[r²SCAN+rVV10] SrRhSn in P4/nmm, uniaxial [110] strain of +3%: volume = 25.7 Å³ per atom
[MACE-MPA-0 (machine-learned potential)] InAl3 in Cmmm: volume = 19.0 Å³ per atom
[SG4] ZrHf2C2 in Immm: volume = 14.8 Å³ per atom
[r²SCAN] RbKBaSrCl6 in R3: volume = 36.0 Å³ per atom
[HISS] HfZrNb2Ge2 in I4mm: volume = 18.2 Å³ per atom
[SCAN] B2 RhAl in Pm-3m: volume = 12.9 Å³ per atom
[GGA-PBEsol] Cu4AlGaS6 in Cm, +1.2% biaxial strain in the (001) plane: volume = 18.0 Å³ per atom
[N12] BaCaBeSb2 in Cmc21: volume = 28.8 Å³ per atom
[GGA-PBEsol] Ba2TiZrO6 in Amm2: volume = 13.8 Å³ per atom
[GGA-PBEsol] Sn4Ge2Si3C3 in P1 (remark: doubtful: it relaxed to a cell whose proportions differ from the given one's by over 8%): volume = 19.5 Å³ per atom
[PET-OMat-S (machine-learned potential)] SrPb5Te6 in C2/m, under an applied pressure of 1.5 GPa: volume = 34.7 Å³ per atom
[PET-OMat-S (machine-learned potential)] orthorhombic CsPbBr3, uniaxial [001] strain of +1.6%: volume = 40.7 Å³ per atom [experimental value: unstrained CsPbBr3 (Pnma): volume 39.66 Å³/atom (293 K, diffraction)]